Compound	Space group	System	Theory	Remark	Result	measured
ZnV2O6	Amm2	-	HSE06	-	atomic volume 15.0 Å³/atom	ZnV2O6 (C2): volume 11.07 Å³/atom (diffraction)
Cu1 Ga1 Ni2	#123	-	HSE06	-	average DOS within approximately ±0.2 eV of the Fermi level 0.183 states/eV per atom	-
Co1 Ge2 Ni2 W1	#99	-	PET-OMat-S (machine-learned potential)	without LO-TO splitting	highest-frequency Γ mode without LO–TO splitting 295 cm⁻¹	-
Na4 O5 U1	#87	+1.5% [001] uniaxial strain	r²SCAN	-	atomic volume 13.0 Å³/atom	-
N-Nb2O5	-	-2.4% (001) biaxial strain	HSE06	-	computed lowest direct bandgap 3.732 eV; energy difference ΔE with respect to the unstrained lattice 21.68 meV per atom; avg. in-plane stress (+ = tension) -10.26 GPa	unstrained Nb2O5 (orthorhombic T-phase, Pbam): band gap 3.42 eV (powder, UV-vis spectroscopy)
Ag2 Al3 Cu1 Y3	#189	-	PET-MAD-S 1.6 (machine-learned potential)	-	formation energy from the elements -0.49 eV/atom	-
Co1 Pt1 Si4	#123	-	r²SCAN	-	atomic volume 14.1 Å³/atom	-
As9 Cd12 Cs2 Rb1	#65	-	PET-MAD-S 1.6 (machine-learned potential)	-	atomic volume 27.7 Å³/atom	-